Computed values

| formula | space group | system | theory | remark | average volume per atom [Å^3/atom] | experiment |
|---|---|---|---|---|---|---|
| C11H17NO3 | P1 | at 2 GPa | r2SCAN+D3(BJ) | - | 7.4 | C11H17NO3 (P1) at ambient pressure: volume 8.79 Å³/atom (150 K, diffraction) |
| O | P4_12_12 | at 6 GPa | r2SCAN+D3(BJ) | - | 12.1 | - |
| C18H10Cl2O2S2 | P2_1/c | - | rVV10 | - | 10.9 | volume 11.04 Å³/atom (130 K, diffraction) |
| MgZrHg | P4/nmm | - | PET-MAD-S 1.6 (machine-learned potential) | doubtful: it relaxed to a cell whose proportions differ from the given one's by over 8% | 21.5 | - |